PbBF5 [Pmn2_1] was studied in rSCAN, where its direction-averaged hole mass mh (harmonic mean) equals 2.427 m₀.
Within GGA-PBEsol, K2GeClBr5 [I4mm] is found to have a computed electronic band gap of 0.59 eV.
Within HSE06+D3, C6H10F6N2Si [P2/c] (at a pressure of 2 GPa) (remark: doubtful) is found to have a direction-averaged hole mass mh (harmonic mean) of 4.361 m₀.
BePb3S4 [P-43m] was studied in vdW-DF2, where its N(E) within ~0.2 eV of EF equals 0.106 states/eV per atom.
LaCrCl2F4 [I4/mmm] (antiferromagnetic order between adjacent (110) planes) was studied in GGA-PBEsol, where its highest spin magnetic moment among all atomic sites equals 2.468 μB and its energy difference ΔE relative to the ferromagnetically initialised solution equals -2.84 meV per Cr atom.
Ti2GaAl3 [R-3m] was studied in r²SCAN+SOC, where its cell volume per atom equals 15.6 Å^3/atom.
InB3N3P [Amm2] was studied in SCAN, where its E_form equals -0.41 eV/atom.
HfPdAs [P-62m] was studied in PET-OMat-S (machine-learned potential), where its E_form equals -0.78 eV/atom.
HgZn3S4 [P3m1] was studied in MN12-SX, where its computed minimum vertical band gap equals 1.761 eV and its direction-averaged hole mass mh (harmonic mean) equals 0.532 m₀.
Mo4Ir2PtAg [Pmm2] (under biaxial strain of +1.5% in the (001) plane) was studied in r²SCAN, where its cell volume per atom equals 15.4 Å^3/atom.
Within r²SCAN, Ca3MgO [Pm-3m] is found to have a N(E) within ~0.2 eV of EF of 0.503 states/eV per atom.
Within HSE, ZrTi5O8 [Cmmm] is found to have a N(E) within ~0.4 eV of EF of 0.252 states/eV per atom.
Within r²SCAN, B20 PtAl [P2_13] (+0.5% uniaxial strain parallel to [110]) is found to have a N(E) within ~0.2 eV of EF of 0.193 states/eV per atom, a strain energy per atom of 0.253 meV atom⁻¹ and a uniaxial normal stress (compression negative) of 1.088 GPa.
Within PET-OMat-S (machine-learned potential), manganese mononitride (MnN) [I4/mmm] (under biaxial strain of +2% in the (100) plane) is found to have a strain energy per atom of 5.308 meV atom⁻¹ and an average in-plane normal stress (+ tensile, − compressive) of 4.016 GPa.
Zr3SnSe6Te2 [P1] (at a pressure of 1 GPa) was studied in DFT-LDA, where its computed electronic band gap equals 0.00 eV.
Within HSE, Fe2Pd3Ni3 [Pmmm] is found to have a computed electronic band gap of 0.00 eV.
ZrAuPb [Pnma] was studied in GGA-PBEsol, where its cell volume per atom equals 21.1 Å^3/atom.
Ti3VO8 [Immm] was studied in GGA-PBEsol, where its magnetic moment equals 0.08 μB per atom.
Within r²SCAN, Sr2PtAuGa12 [I4/mmm] (under biaxial strain of +3% in the (100) plane) is found to have a unit-cell parameter c of 16.60 angstrom, a density of 7.147 g/cc, an average nearest-neighbor distance of 2.672 angstrom, a shortest Au–neighbor distance in the first coordination shell of 2.687 angstrom, a longest Au bond length in the first coordination shell of 2.687 angstrom and a strain perpendicular to the (100) plane of -2.636 %.
Pt2Si3 [P6_3/mmc] (under biaxial strain of +3% in the (10-10) plane) was studied in HSE, where its computed electronic band gap equals 0.00 eV.
Within HSE12, Pt7Cu [Fm-3m] is found to have a N(E) within ~0.2 eV of EF of 0.599 states/eV per atom.
InBr [Cmcm] (-3% biaxial strain in the (010) plane) was studied in GGA-PBEsol, where its longest Br bond length in the first coordination shell equals 3.138 angstrom and its strain perpendicular to the (010) plane equals 2.827 %.
CI3F [Pnma] (at a pressure of 6 GPa) was studied in r²SCAN0, where its computed electronic band gap equals 3.38 eV.
Within optB88-vdW, Hf2Zr2CN3 [P3m1] (under biaxial strain of +3% in the (0001) plane) is found to have a N(E) within ~0.2 eV of EF of 0.255 states/eV per atom.
When Sb2Se2Te (R3m) is measured, the volume is 28.79 Å³/atom (diffraction). Within DFT-LDA, Sb2Se2Te [R-3m] is found to have a cell volume per atom of 27.1 Å^3/atom.
Within optB88-vdW, W3MoSe6Te2 [Pmm2] (+6.75% shear, axes [010] and [001]) is found to have an effective mass of electrons of 0.62 m₀.
Mg2SiGeO6 [P1] was studied in r²SCAN, where its computed minimum vertical band gap equals 1.175 eV.
Within HSE, MnCrB8 [P2/m] is found to have a computed electronic band gap of 0.00 eV.
Ag6Cu [C2/m] (+3.6% shear, axes [100] and [010]) was studied in PET-MAD-S 1.6 (machine-learned potential), where its strain energy per atom equals 3.119 meV atom⁻¹ and its shearing stress equals 1.680 GPa.
C5H4N2Se2 [P21/m] (at 1 GPa) was studied in rVV10, where its cell volume per atom equals 11.5 Å^3/atom.
Mg3HgZn4S8 [P3m1] was studied in WC (remark: doubtful: it includes the strain energy of another functional's geometry), where its E_form equals -0.93 eV/atom.
Within MACE-MPA-0 (machine-learned potential), W3Sn [Pm-3n] is found to have an incompressibility of 334 GPa.